Computed values

Calculations on rhodium (Rh) (space group Fm-3m, cubic) with PBEsol yield a bulk modulus of 297 GPa. When it is measured, the bulk modulus is 270.4 GPa (300 K).

Calculations on SrCa (space group P4/mmm, tetragonal) with LDA yield a bulk modulus of 16 GPa.

With PBEsol, we obtain for antifluorite rubidium selenide (space group Fm-3m, cubic) (pressurized to 0.5 GPa) a bulk modulus of 18 GPa.

With PBE, we obtain for B2 AuZn (space group Pm-3m, cubic) a bulk modulus of 118 GPa. Experiment gives it a bulk modulus of 138.4 GPa (single crystal, from measured elastic constants).